Calculated properties

revPBE predicts that monoclinic ZrTiV2N4 in P2/m (remark: doubtful) has a density of states within about 0.2 eV of the Fermi energy of 0.537 states/eV per atom. revTPSS gives Zr2CSn MAX phase a density of states within about 0.2 eV of the Fermi energy of 0.398 states/eV per atom. GGA-PBE gives tetragonal Ag2InN2I in I-4m2 (+1% biaxial strain in the (001) plane) a density of states within about 0.2 eV of the Fermi energy of 0.340 states/eV per atom. GGA-PBEsol gives CsCl-type nitinol (at 9 GPa) a density of states within about 0.2 eV of the Fermi energy of 1.299 states/eV per atom and an average band velocity magnitude at E_F of 3.630 10⁵ m/s. DFT-LDA gives trigonal CoAuAl3 in P3m1 (-1% uniaxial strain along [0001]) a density of states within about 0.2 eV of the Fermi energy of 0.231 states/eV per atom, an energy relative to the unstrained structure of 1.260 meV/atom and a uniaxial stress σ (positive in tension) of -2.664 GPa. DFT-LDA predicts that tetragonal ZrCuSi2 in P4/nmm (-2% biaxial strain in the (001) plane) has a density of states within about 0.2 eV of the Fermi energy of 0.361 states/eV per atom, an energy relative to the unstrained structure of 10.11 meV/atom and an average of the two in-plane principal stresses (tension taken as positive) of -5.756 GPa. GGA-PBE predicts that hexagonal niobium disilicide in P6/mmm has a density of states within about 0.2 eV of the Fermi energy of 0.510 states/eV per atom and a ΔE relative to P6422 of 471.6 meV/atom. RPBE gives tetragonal Ti2W2VN5 in I4mm a density of states within about 0.2 eV of the Fermi energy of 0.480 states/eV per atom. Measurements on PdFe (P4/mmm) find an ordered moment of 3.01 μB (for Fe, extrapolated from room temperature to 0 K, by neutron diffraction). BLYP gives cubic PdFe in Pm-3m (remark: not the ground state) a density of states within about 0.2 eV of the Fermi energy of 1.499 states/eV per atom, an average band velocity magnitude at E_F of 2.790 10⁵ m/s, a degree of spin polarisation around E_F of -82.79 % and a highest spin magnetic moment among all atomic sites of 3.131 μB. GGA-PBEsol predicts that monoclinic PtPdNi2 in Cm (spins ferromagnetic) has a density of states within about 0.2 eV of the Fermi energy of 1.460 states/eV per atom, an average band velocity magnitude at E_F of 2.420 10⁵ m/s, a degree of spin polarisation around E_F of -69.74 % and a highest spin magnetic moment among all atomic sites of 0.862 μB. r²SCAN gives rhombohedral NbMn in R-3m a density of states within about 0.2 eV of the Fermi energy of 0.856 states/eV per atom and an average band velocity magnitude at E_F of 4.958 10⁵ m/s. GGA-PBEsol predicts that trigonal VPt2Se6 in P-3m1 (on the lattice of VSn2Se6) has a density of states within about 0.2 eV of the Fermi energy of 0.353 states/eV per atom, a degree of spin polarisation around E_F of 78.93 % and a highest spin magnetic moment among all atomic sites of 1.436 μB. AM05 gives tetragonal SrNi2ZrO6 in P4/mmm (at 12 GPa) a density of states within about 0.2 eV of the Fermi energy of 0.243 states/eV per atom. SCAN predicts that TaNb3P4 in Pmm2 (+2.4% biaxial strain in the (010) plane) (remark: doubtful: the k-mesh, or the interpolation on it, may be too coarse) has a density of states within about 0.2 eV of the Fermi energy of 0.124 states/eV per atom. GGA-PBE predicts that tetragonal ZrTiN2 in P4/mmm has a density of states within about 0.2 eV of the Fermi energy of 0.429 states/eV per atom and an average band velocity magnitude at E_F of 7.075 10⁵ m/s. LAK predicts that MoGeSi in I4mm has a density of states within about 0.2 eV of the Fermi energy of 0.069 states/eV per atom. GGA-PBE gives rhombohedral Hf2CN in R-3m a density of states within about 0.2 eV of the Fermi energy of 0.227 states/eV per atom, an average band velocity magnitude at E_F of 8.931 10⁵ m/s, a Drude plasma energy ħω_p averaged over directions of 6.782 eV, a Drude plasma frequency for light polarized in the basal plane of 6.880 eV, a Drude plasma energy ħω_p along the c axis of 6.583 eV and an orientationally averaged ρλ figure of merit of 10.45 10⁻¹⁶ Ω m². DFT-LDA predicts that orthorhombic VHfTa2Ge2 in Amm2 (at 6 GPa) has a density of states within about 0.2 eV of the Fermi energy of 0.670 states/eV per atom. GGA-PBE predicts that Tb3Al in Pm-3m has a density of states within about 0.2 eV of the Fermi energy of 4.189 states/eV per atom, an average band velocity magnitude at E_F of 0.785 10⁵ m/s, a degree of spin polarisation around E_F of -72.31 % and a highest spin magnetic moment among all atomic sites of 5.741 μB. GGA-PBE gives Au in Fm-3m a density of states within about 0.2 eV of the Fermi energy of 0.281 states/eV per atom and an average band velocity magnitude at E_F of 13.46 10⁵ m/s. MS2 gives tetragonal Fe2Co5Ni in P4/mmm (+2% uniaxial strain along [001]) a density of states within about 0.2 eV of the Fermi energy of 0.793 states/eV per atom, a degree of spin polarisation around E_F of -56.63 % and a highest spin magnetic moment among all atomic sites of 2.637 μB. GGA-PBEsol gives tetragonal WSO6 in P4/mmm a density of states within about 0.2 eV of the Fermi energy of 0.452 states/eV per atom. r²SCAN gives Sr2NbTiO6 in I4/m a density of states within about 0.2 eV of the Fermi energy of 0.223 states/eV per atom. PW91 predicts that cubic VAg3 in Pm-3m has a density of states within about 0.2 eV of the Fermi energy of 0.705 states/eV per atom, an average band velocity magnitude at E_F of 3.360 10⁵ m/s, a degree of spin polarisation around E_F of 33.03 % and a highest spin magnetic moment among all atomic sites of 2.621 μB. r²SCAN gives B2 rhodium aluminide a density of states within about 0.2 eV of the Fermi energy of 0.254 states/eV per atom and an average band velocity magnitude at E_F of 5.996 10⁵ m/s. LAK gives Rh2CdGe3 in Fmm2 a density of states within about 0.2 eV of the Fermi energy of 0.399 states/eV per atom. r²SCAN predicts that rhombohedral Zr2MoRh3 in R-3m has a density of states within about 0.2 eV of the Fermi energy of 0.847 states/eV per atom. GGA-PBEsol gives VTiCN in R3m a density of states within about 0.2 eV of the Fermi energy of 0.412 states/eV per atom and an average band velocity magnitude at E_F of 4.374 10⁵ m/s. r²SCAN gives tetragonal RhCuAl2 in P4mm (-1% biaxial strain in the (001) plane) a density of states within about 0.2 eV of the Fermi energy of 0.400 states/eV per atom and an average band velocity magnitude at E_F of 5.032 10⁵ m/s. r²SCAN predicts that ZnSbBiS in P4/nmm (at 3 GPa) has a density of states within about 0.2 eV of the Fermi energy of 0.148 states/eV per atom. WC gives L12 LaTl3 in Pm-3m a density of states within about 0.2 eV of the Fermi energy of 0.534 states/eV per atom and an average band velocity magnitude at E_F of 6.349 10⁵ m/s. GGA-PBEsol gives cubic Li2PdGa in F-43m a density of states within about 0.2 eV of the Fermi energy of 0.360 states/eV per atom and an average band velocity magnitude at E_F of 8.637 10⁵ m/s.